First-principles data

Calculations on MgSnAsP in Cc with G0W0 with spin-orbit coupling yield a calculated band gap of 1.78 eV. Calculations on α-trigermanium tetranitride with r2SCAN yield a calculated band gap of 2.65 eV. Calculations on praseodymium orthoniobate in C2/c with HSE06 (remark: 4f levels left out) yield a calculated band gap of 5.40 eV. With HSE06, we obtain for tetragonal strontium bismuth tantalum oxide a calculated band gap of 3.59 eV. Measurements on SrBi2Ta2O9 (Cmc21) find a band gap of 3.94 eV (photoconductivity). With HSE06, we obtain for monoclinic dysprosium sesquioxide (remark: 4f levels left out) a calculated band gap of 5.58 eV. Experimentally, Dy2O3 (Ia-3) has a band gap of 4.9 eV (optical edge). Calculations on BaNb2O6 in Pbam with HSE06 yield a calculated band gap of 4.13 eV. In the lab, BaNb2O6 (C2221) shows a band gap of 3.77 eV (powder, diffuse reflectance). With r2SCANh, we obtain for ordered PbHf0.75Ti0.25O3 in Pm a calculated band gap of 3.97 eV. Calculations on AlSr3O4F in I4/mcm with HSE06 yield a calculated band gap of 5.92 eV. With HSE06, we obtain for wurtz-stannite CdLi2GeO4 a calculated band gap of 4.22 eV. Calculations on KBaPO4 in Pnma with HSE06 yield a calculated band gap of 6.91 eV. With r2SCAN, we obtain for Lu3Sc in P63/mmc a calculated band gap of 0.00 eV. With DD-r2SCANH with spin-orbit coupling, we obtain for Zn2MgTe3 in Cc a calculated band gap of 2.73 eV. With HSE06, we obtain for rhodium diarsenide in P21/c a calculated band gap of 0.74 eV. As measured, it has an optical gap of 1.15 eV (300 K, direct). With HSE06, we obtain for CuScS2 in P3m1 a calculated band gap of 1.89 eV. In experiments on it, the band gap is 1.8 eV (optical absorption). With evGW0, we obtain for SnTi9O20 in C2/m a calculated band gap of 3.85 eV. With HSE06, we obtain for K3GaS3 in P21/c a calculated band gap of 3.91 eV. With HSE06, we obtain for AuCdCuSiSe4 in I-4 a calculated band gap of 0.99 eV. With HSE06, we obtain for Ag2CuSbO4 in P1 a calculated band gap of 0.67 eV. Calculations on W2SnO8 in P2/c with DD-RSH-CAM with spin-orbit coupling yield a calculated band gap of 5.46 eV. With r2SCAN, we obtain for Bi2Y3Se in P-3m1 a calculated band gap of 0.00 eV. With optB86b-vdW, we obtain for BiSb2Te4 in R-3m a calculated band gap of 0.00 eV. With HSEsol, we obtain for wurtzite-stannite MgCu2SiSe4 a calculated band gap of 2.14 eV. Calculations on Ge2SeS in P21/m with HSE06 with spin-orbit coupling yield a calculated band gap of 1.11 eV. When Ge2SeS (alloy, Pnma) is measured, the band gap is 1.28 eV (optical absorption). With r2SCAN, we obtain for Ti3Ge in P63/mmc (without spin polarization) a calculated band gap of 0.00 eV.